DFT results

| Crystal | Symmetry | System | Method | Remark | Result |
|---|---|---|---|---|---|
| CdZn2Te3 | Cc | - | HSE06 with spin-orbit coupling where it matters, averaged at 300 K, over all directions | - | mean hole mass in HSE06 0.49 mₑ |
| Hf4TiN6 | Cmcm | - | DFT-r2SCAN | the magnetic order is undecided | largest atomic moment 0.35 μB; magnetisation 0.00 T; size of the spin polarisation at Fermi level 0.00 %; lead of parallel spins over the best other order -2 meV per magnetic atom |
| TaRhP(012) slab | Pnma | - | DFT-r2SCAN | - | work function 4.41 eV |
| LiTiCoSi | F-43m | - | DFT-r2SCAN | - | energy of formation -0.59 eV/atom |
| Sr2PbN2 | P42/mbc | - | DFT-r2SCAN | - | net moment 0.00 μB/atom |
| C15 LaMg2 | Fd-3m | (110) surface | DFT-r2SCAN | - | surface energy 0.94 J/m2 |
| Sr2PdGe | Amm2 | - | DFT-r2SCAN | - | energy of formation -0.67 eV/atom |
| BaLa8CoSi6O26 | P3 | - | r2SCAN+U | - | calculated least direct gap 4.03 eV |
| AgV2S4 | P3m1 | - | r2SCAN+rVV10 | - | volume 17.0 Å³/atom |
| Mn2Co3Si | P-3m1 | - | DFT-r2SCAN | - | energy of formation -0.37 eV/atom |
| RbGe3NbO9 | P-6c2 | - | DFT-HSE06 | - | energy of formation -2.05 eV/atom |
| Mg3NF3 | Pm-3m | - | a hybrid's calculation of manganese's light (HSE06 ΔSCF on r2SCAN+U's structure, scaled to measurement) | - | energy of Mn²⁺'s emission 1.811 eV |